With r2SCAN meta-GGA, we obtain for RbAu4In6 (P-6m2, hexagonal) a cell parameter a of 8.229 Å, a unit cell dimension c of 4.437 Å, a density of 9.969 g/cm3 and an average distance from each atom to its closest neighbor of 2.935 Å. In experiments on it, a = 8.079, c = 4.486 Å (293 K, diffraction). Calculations on PtHgIn (P3m1, trigonal) (-2.4% equibiaxial strain in (0001)) with r2SCAN meta-GGA yield an average volume per atom of 21.8 Å^3/atom.